Crystal, Symmetry, System, Functional, Remark, Result, experiment
ScNi4Cd, F-43m, on the lattice of ScNi4Zn, DFT (r2SCAN), -, EPC constant λ 0.140; electronic mean free path ℓ at 300 K 11.56 nm, -
Sc3TiIn4, I4/mmm, at the lattice parameters of LuSc3In4, DFT (r2SCAN), -, calculated E_g 0.0 eV, -
Ag2AlBS4, I-4, -, DFT (PBEsol), -, bulk modulus 88 GPa, -
LaCrSi2, Cmcm, -, DFT (r2SCAN), not the ground state, crystal density 5.206 g/cm³; average nearest-neighbour interatomic distance 2.631 Å; a 4.275 Å; cell parameter along the b axis 17.84 Å; unit-cell parameter c 4.133 Å; average of the 4 shortest interatomic distances from the Cr site 2.490 Å, -
K2Ag2ThS4, C2/m, -1.6% uniaxial strain along [100], hybrid DFT (HSE06), -, calculated E_g (direct) 2.456 eV; E_strained − E_unstrained 1.455 meV per atom; uniaxial normal stress (compression negative) -1.138 GPa, -
Rb2TlInBr4, P2/m, -, DFT (PBEsol), -, Hill shear modulus 6.83 GPa; VRH Young's modulus 18.11 GPa; ν_H 0.326; v_L (polycrystal) 2.429 km s⁻¹; transverse elastic wave velocity in the polycrystal 1.235 km s⁻¹, -
BaZrIr, P4/nmm, -, BLYP, doubtful: it relaxed to a cell whose proportions differ from the given one's by over 8%, E_f -0.7 eV atom⁻¹, -
IrNiCuAl, F-43m, -, hybrid DFT (HSE06), -, mean atomic volume 12 Å^3/atom, -
MgOsO4, Pnc2, -, hybrid DFT (HSE06), doubtful, calculated E_g (direct) 1.070 eV, -
SnMg3SeTe3, Pmm2, -, DFT (PBEsol), without LO-TO splitting, ω_max(Γ) 264 cm^-1, -
Hg2STe, P3m1, -, optB88-vdW, -, lowest Γ-point phonon frequency excluding acoustic modes (imaginary reported as negative) 10.76 cm^-1, -
GaB2NAs2, P3m1, -, TASK, -, calculated E_g 0.5 eV, -
Y2Ga2AlAs5, R3m, -, hybrid DFT (HSE06), without LO-TO splitting, ω_max(Γ) 360 cm^-1, -
ZrV5N6, P-3m1, -, DFT (r2SCAN), -, mean atomic volume 9 Å^3/atom, -
Mg6In2N, Fm-3m, -, DFT (r2SCAN), -, electronic DOS in a window of about ±0.2 eV centered on the Fermi energy 0.423 states/eV per atom, -
InGa4AlSb6, P3m1, -, MACE-MPA-0 (machine-learned potential), -, c44 20.30 GPa; ν_H 0.287; empirical Vickers hardness estimate 3.562 GPa; v_L (polycrystal) 3.908 km s⁻¹; transverse elastic wave velocity in the polycrystal 2.137 km s⁻¹; θ_D from the mean sound velocity 226.2 K, -
SrCaN4, C2, -1% [010] uniaxial strain, DFT (r2SCAN), -, electronic DOS in a window of about ±0.2 eV centered on the Fermi energy 0.432 states/eV per atom; E_strained − E_unstrained 0.258 meV per atom; uniaxial normal stress (compression negative) -0.717 GPa, -
Cu3Y2AlO6, C2/m, -, PBEsol+U, doubtful: it includes the strain energy of another functional's geometry, formation energy referenced to the R-3m phases of CuAlO2 and CuYO2 68.56 meV per atom, -
YTiAg4, Cmmm, -, SCAN, -, net magnetization 0.2 μB per atom, -
K2NaTa3O9, P-3m1, -, r²SCAN-L, -, mean atomic volume 13 Å^3/atom, -
KTlGeCl5Br, Imm2, -, rev-vdW-DF2, -, bulk modulus 19 GPa, -
Sr4TiSnO8, C2/m, -, MACE-MPA-0 (machine-learned potential), -, mean atomic volume 15 Å^3/atom, -
BaPdInGa, R3m, -, DFT (PBEsol), -, mean atomic volume 26 Å^3/atom, -
WTiSiGe3, Amm2, -, LAK, -, calculated E_g 0.0 eV, -
delta′-NbN, -, ε_biax = +1% in the (11-20) plane, PBEsol+DMFT, -, largest paramagnetic-state d-shell local moment at long times 0.000 Bohr magnetons; maximum short-time (τ = 0) d-shell moment 1.566 Bohr magnetons; quasiparticle mass enhancement 1.075, -
TaSi, Pnma, -, PET-OMAD-S (machine-learned potential), without LO-TO splitting, ω_max(Γ) 432 cm^-1, -
CdHgSTe, Cm, -, hybrid DFT (HSE06), -, electron effective mass m* 0.07 m_e, -
BaCaGa, P4/nmm, -, DFT (r2SCAN), -, mean atomic volume 36 Å^3/atom, -
Hf2ZrAl6, P6/mmm, -, DFT (r2SCAN), -, calculated E_g 0.0 eV, -
TaN, P-62m, +0.8% biaxial strain in the (0001) plane, HISS+SOC, -, calculated E_g 0.0 eV, "unstrained TaN (ε, hexagonal, P-62m): band gap = 0 eV (a metal, no gap)"
RuGa2, Fddd, ε_biax = +1% in the (100) plane, DFT (r2SCAN), -, a 4.696 Å; cell parameter along the b axis 8.269 Å; unit-cell parameter c 8.768 Å; crystal density 9.386 g/cm³; average nearest-neighbour interatomic distance 2.575 Å; shortest Ru–neighbor distance in the first coordination shell 2.575 Å, "RuGa2 (orthorhombic TiSi2 type, Fddd): a = 8.19, c = 8.712 Å (ceramic, powder XRD, on the paper's own axes)"
CaAgSeBr, R-3m, -, rVV10, -, electron effective mass m* 0.28 m_e, -